Crystal, Symmetry, Case, expt., Theory, Remark, Result
Co2 Ga5 Ru3, "R-3m, #166", -1.5% (0001) biaxial strain, -, r²SCAN, doubtful, density of states N(E) averaged over approximately EF ± 0.2 eV 0.472 states/eV per atom
As2 Cd2 Sr1, "P-3m1, #164", "+2.4% biaxial strain parallel to (0001), zero out-of-plane strain", -, PET-MAD-S 1.6 (machine-learned potential), without LO-TO splitting, highest optical phonon frequency at Γ 152 cm^-1
ordered Hg0.5Zn0.5Te, "P-4m2, #115", -, -, LDA, -, lowest ω_opt(Γ) (< 0 if imaginary) 32.01 cm^-1
Ca1 I8 Pb3, -, "two-dimensional (2D) nanosheet, biaxially strained in plane by +3%", -, PBE+D3(BJ), -, CBM depth below vacuum 3.9 eV
ordered Nb0.8Ta0.2N, "P-6m2, #187", +1% axial strain in the [0001] direction, -, PBEsol, -, volume 11 Å^3/atom
rhombohedral BiAlO3, R3c, -3% biaxial strain in the (0001) plane, "unstrained BiAlO3 (R3c): a = 5.375, c = 13.391 Å (powder); unstrained BiAlO3 (perovskite, R3c): density = 8.201 g/cm³ (from unit-cell volume)", PBEsol, -, lattice constant a 5.213 Å; c-axis lattice parameter 13.50 Å; crystal density 8.906 g/cm³; mean nearest-neighbor separation 1.951 Å; shortest Al–neighbor distance in the first coordination shell 1.855 Å; distance from aluminum to the furthest atom in its first coordination sphere 1.933 Å
Ge2 P2 Te1, -, "two-dimensional (2D) nanosheet, biaxially strained in plane by -1.2%", -, LDA, without LO-TO splitting, highest optical phonon frequency at Γ 382 cm^-1
Cd3 Hg1 S2 Se2, "Pm, #6", -, -, Stillinger-Weber (force field), -, volume 26 Å^3/atom
Al1 Ga1 In2 S6, "P-6m2, #187", -, -, SevenNet-0 (machine-learned potential), -, volume 22 Å^3/atom
S5 Ta2, "C2/m, #12", under an applied pressure of 1 GPa, -, PET-OMAD-S (machine-learned potential), -, volume 24 Å^3/atom
C1 Hf2 N6 Zr5, "Cm, #8", -2.4% (001) biaxial strain, -, PBEsol, -, distance from zirconium to the furthest atom in its first coordination sphere 2.317 Å; out-of-plane strain normal to (001) 1.783 %
TaNbP2, Cc, -, -, PBEsol, -, crystal density 8.989 g/cm³; mean nearest-neighbor separation 2.514 Å; lattice constant a 9.365 Å; b-axis lattice constant 9.365 Å; c-axis lattice parameter 6.122 Å; β angle of the conventional unit cell 112.5 deg